DFT (r2SCAN) gives C5Si11 (Pm) an enthalpy of formation of 0.53 eV/atom.
In experiments on Sc3RhC4 (C2/m), the volume is 11.55 Å³/atom (diffraction). DFT-PBEsol predicts that Sc3RhC4 (Immm, No. 71) has a cell volume per atom of 11.3 A^3/atom.
DFT-PBEsol predicts that ordered W0.75Mo0.25O3 (P4/mmm, No. 123) (-2.4% (110) biaxial strain) has a cell volume per atom of 13.4 A^3/atom.
DFT-PBEsol gives Sn3PtS7Se (R3m) (+1% uniaxial strain along [0001], other dimensions held) a mean NN distance of 2.477 Å, a smallest first-neighbour distance of platinum of 2.387 Å and a maximum first-shell bond length around platinum of 2.391 Å.
DFT-PBE gives PtCu2Co2 (R3m, No. 160) a cell volume per atom of 12.6 A^3/atom.
DFT-PBEsol gives ordered GeS0.125Te0.875 (Pmmm, No. 47) a ρ of 6.276 g/cm³, a mean NN distance of 2.872 Å, a lattice parameter a of 4.134 Å, a lattice parameter b of 8.257 Å, a lattice constant c of 11.68 Å and a ⟨d⟩ from the Ge site to its 6 NNs of 2.922 Å.
DFT-PBE gives aluminum tantalate (Cm, No. 8) (Cm ordered phase, 50% dissimilar pairs) a total energy with respect to the Cmc21-ordered phase of -37.65 meV atom⁻¹.
r2SCAN+rVV10 predicts that HfSeTe (P-3m1, No. 164) (lattice fixed to that of MoSeTe) has an electronic DOS in a window of about ±0.2 eV centered on the Fermi energy of 0.726 states/eV per atom.
MS2 predicts that In3GaN4 (Pc) has a cell volume per atom of 14.4 A^3/atom.
DFT-PBEsol gives an ultrathin sheet of HfSSe (-1% equibiaxial in-plane strain) an energy relative to the unstrained structure of 2.468 meV atom⁻¹ and an avg. in-plane σ2D (tension > 0) of -0.984 N/m.
r2SCAN+D3(BJ) gives Sn2GeSe6 (P-31m, No. 162) (biaxially strained by +2.4% in the (0001) plane, cell otherwise fixed) a mean NN distance of 2.636 Å, a smallest first-neighbour distance of tin of 2.732 Å and a maximum first-shell bond length around tin of 2.732 Å.
SCAN predicts that KLiBi2O6 (R32) has a computed direct band gap of 0.366 eV.